Computed values

## SrBi2Te4, sheet
vdW-DF-C09 results
heat of formation: -0.61 eV per atom

## LiInBr2 (space group P4/mmm)
GGA-PBE results
heat of formation: -0.99 eV per atom

## CdHgSSe (space group Pmm2)
LAK results
heat of formation: -0.47 eV per atom

## Ni4NbZrSi4 (space group Cmmm)
r²SCAN results
remark: doubtful: it includes the strain energy of another functional's geometry
heat of formation: -0.72 eV per atom

## ScIrSb (space group P-62m)
r²SCAN results
heat of formation: -0.84 eV per atom

## ZrNb3O8 (space group Pmmm)
WC results
remark: doubtful: it includes the strain energy of another functional's geometry
heat of formation: -2.85 eV per atom

## In2Ga3AlSb6 (space group Pmm2)
GGA-PBEsol results
heat of formation: -0.09 eV per atom

## cubic Ti2C
GGA-PBEsol results
remark: doubtful: it includes the strain energy of another functional's geometry
heat of formation: -0.72 eV per atom

## LaZn5 (space group P6/mmm)
GGA-PBE results
heat of formation: -0.31 eV per atom
experiment: formation enthalpy -188 kJ/mol (give or take 0.039, at 298 K, by solution calorimetry in tin)

## rock-salt MgO
rVV10 results
heat of formation: -2.92 eV per atom
experiment: formation enthalpy -143.9 kcal/mol (rock salt)

## CdRh2O4 (space group Fd-3m)
r²SCAN results
remark: doubtful
heat of formation: -1.08 eV per atom

## Au2CuCl3 (space group P-3m1)
PET-OMat-S (machine-learned potential) results
heat of formation: -0.09 eV per atom

## Cr3SnP (space group P-421m)
LDA results
remark: doubtful: it includes the strain energy of another functional's geometry
heat of formation: 0.16 eV per atom

## In2SeS (space group P-6m2)
PBE+D3(BJ) results
heat of formation: -0.53 eV per atom

## Sc2AlGaSb4 (space group P4/mmm)
GGA-PBEsol results
remark: doubtful: it includes the strain energy of another functional's geometry
heat of formation: -0.39 eV per atom

## CuGaCl4 (space group P2/m)
PBE+D3(BJ) results
heat of formation: -0.89 eV per atom

## ZrSSe (space group C2/m)
rev-vdW-DF2 results
heat of formation: -1.60 eV per atom

## Zn3BiPAs2 (space group P-6m2)
MACE-MPA-0 (machine-learned potential) results
heat of formation: 0.09 eV per atom

## Sr2ScNbO6 (space group P4/mmm)
rSCAN results
remark: doubtful: it includes the strain energy of another functional's geometry
heat of formation: -3.33 eV per atom

## NaSbSTe (space group Pmm2)
rVV10 results
heat of formation: -0.51 eV per atom

## KLaMn2O6 (space group P4/mmm), spin-polarized, FM
GGA-PBE results
remark: doubtful: it includes the strain energy of another functional's geometry
heat of formation: -2.17 eV per atom

## In2GaAlSe6 (space group P-6m2)
LDA results
remark: doubtful: it includes the strain energy of another functional's geometry
heat of formation: -0.46 eV per atom

## Hf2S2SeTe (space group P3m1)
PET-OMat-S (machine-learned potential) results
remark: doubtful: it includes the strain energy of another functional's geometry
heat of formation: -1.30 eV per atom

## InAl7P5As3 (space group Cm)
GGA-PBEsol results
remark: doubtful: it includes the strain energy of another functional's geometry
heat of formation: -0.47 eV per atom